Simulation summary

1. C7Si (P-43m): HSE06@PBE theoretical smallest direct gap 3.995 eV
2. HfZrS2Se2, sheet, -1% biaxial strain in its plane: PBE theoretical smallest direct gap 0.726 eV
3. zincblende AsGa (F-43m): GW (G0W0@PBE) theoretical smallest direct gap 0.934 eV [measured: band gap = 1.43 eV (zincblende)]
4. KBe2BO3F2 (R32), +0.8% uniaxial strain along [11-20]: PBEsol theoretical smallest direct gap 6.171 eV [measured: unstrained KBe2BO3F2 (R32): optical gap = 8.45 eV (UV absorption edge)]
5. AlN (P63/mmc), pressurized to 2 GPa: r2SCAN theoretical smallest direct gap 3.153 eV [measured: AlN (F-43m): smallest direct gap = 5.93 eV (film, spectroscopic ellipsometry)]
6. F8Hg2KSc (Cm): r2SCAN theoretical smallest direct gap 2.941 eV
7. CsH4LiO5S (Cm): r2SCAN+rVV10 theoretical smallest direct gap 5.312 eV
8. Bi3SbTe6 (R3m), biaxially strained by -0.5% in the (0001) plane: HSE03 theoretical smallest direct gap 0.592 eV
9. GeO8Ti3 (C2/m): HSE03 theoretical smallest direct gap 2.684 eV
10. CdHg3Te4 (P-4m2), under +4.5% shear between [100] and [001]: HSE06 (remark: doubtful: the step to a band edge, which was taken from another method's bands, may not hold here) theoretical smallest direct gap 0.237 eV
11. Zn5S4Se (I-4m2): r2SCAN+D3(BJ) theoretical smallest direct gap 2.506 eV
12. BaSrZr2O6 (Cmcm): HSE06@PBE theoretical smallest direct gap 5.278 eV